Q: What does r2SCAN-L give for D019 Ni3In?
A: The magnetic moment is 0.17 μB/atom.

Task: estimate the PBEsol result for MgCd4Se5 [I-4m2] (remark: doubtful).
Answer: mean electronic relative permittivity 7.101 and long-wavelength refractive index (mean over directions) 2.665

Q: What does SevenNet-0+D3(BJ) (machine-learned potential) give for 3R-MoS2 [R3m] (remark: without LO-TO splitting)?
A: The highest zone-center phonon is 420 cm-1.
In the lab, MoS2 (P63/mmc) shows a highest zone-centre phonon of 470 cm⁻¹ (300 K, infrared reflectivity).

Q: What does r2SCAN give for Al5P4As [I-4m2] (-2.4% [100] uniaxial strain)?
A: The volume is 20.7 Å³/atom.

Task: estimate the optB86b-vdW result for TiW4 [P-1].
Answer: density of states within about 0.4 eV of the Fermi level 0.640 states/eV per atom

Task: estimate the r2SCAN result for Rb2NaInBr4 [P2/m].
Answer: electron effective mass 0.62 m_e

Task: estimate the PET-OMAD-S (machine-learned potential) result for Sr2SnAgN [P4/mmm].
Answer: shear modulus (Hill average) 28.44 GPa, Young's modulus (Hill average) 71.80 GPa, elastic constant C11 93.15 GPa, elastic constant C12 16.77 GPa, elastic constant C13 33.41 GPa and elastic constant C33 103.4 GPa

Q: What does PBEsol give for HfZrMo2 [P4/mmm] (at the lattice parameters of HfTaMo2)?
A: The density of states within about 0.2 eV of the Fermi level is 1.479 states/eV per atom, the mean Fermi velocity is 4.307 10⁵ m/s, the Drude plasma energy (mean over directions) is 8.341 eV, the Drude plasma energy (in the basal plane) is 8.282 eV, the Drude plasma energy (along c) is 8.458 eV and the resistivity times mean free path, ρλ (mean over directions) is 4.129 10⁻¹⁶ Ω m².

Task: estimate the r2SCAN result for Be2Al2Si2P3N3 [P1].
Answer: long-wavelength refractive index (mean over directions) 2.757

Task: estimate the r2SCANh result for HgZn5Se6 [C222].
Answer: calculated band gap 1.86 eV

Task: estimate the SevenNet-l3i5 (machine-learned potential) result for scheelite-type LuVO4 [I41/a] (at 20 GPa).
Answer: volume 10.4 Å³/atom
In the lab, LuVO4 (I41/amd) at ambient pressure shows a volume of 12.80 Å³/atom (298 K, diffraction).

Task: estimate the HSE06 result for Ti4Ni4In2BiSb [I-4] (-1% biaxial strain in the (001) plane) (remark: without LO-TO splitting).
Answer: highest zone-center phonon 275 cm-1

Task: estimate the r2SCAN+D3(BJ) result for SnTa2S4Se2 [C2/m].
Answer: lowest optical phonon at the zone centre (negative if imaginary) 29.16 cm⁻¹

Task: estimate the LDA result for CoNiZnSi [F-43m] (remark: doubtful: it includes the strain energy of another functional's geometry).
Answer: formation energy -0.42 eV/atom

Task: estimate the LAK result for Sc2O2Te [P-3m1].
Answer: volume 16.4 Å³/atom

Task: estimate the MACE-MPA-0 (machine-learned potential) result for InGa3P2As2 [R3m] ([0001]–[1-100] shear strain: +3.38%).
Answer: energy relative to the unstrained cell 2.413 meV/atom and shear stress 0.967 GPa

Q: What does PBEsol give for Hf3TiN4 [Cmmm]?
A: The density of states within about 0.2 eV of the Fermi level is 0.365 states/eV per atom.

Task: estimate the r2SCAN result for Pt2Mo-type VNi2 [Immm] (-2.4% (001) biaxial strain) (remark: without LO-TO splitting).
Answer: highest zone-center phonon 301 cm-1

Q: What does LDA give for Ga2At3 [I41/amd] (-0.75% biaxial strain in the (110) plane) (remark: without LO-TO splitting)?
A: The highest zone-center phonon is 129 cm-1.

Task: estimate the SOGGA result for In3Ga3NPSb4 [Pmm2].
Answer: density of states within about 0.4 eV of the Fermi level 0.139 states/eV per atom

Q: What does r2SCAN+D3(BJ)-ATM give for CsRbSn2Br6 [R32]?
A: The volume is 38.0 Å³/atom.

Q: What does r2SCAN give for Zn2SbBr [P-4m2]?
A: The formation energy is -0.41 eV/atom.

Q: What does optB88-vdW give for Sr2Ir3Ge [R-3m]?
A: The formation energy is -0.50 eV/atom.

Q: What does HSE06 give for TiCoBi [F-43m]?
A: The calculated smallest direct gap is 2.221 eV and the hole mass (harmonic mean over directions) is 0.552 m_e.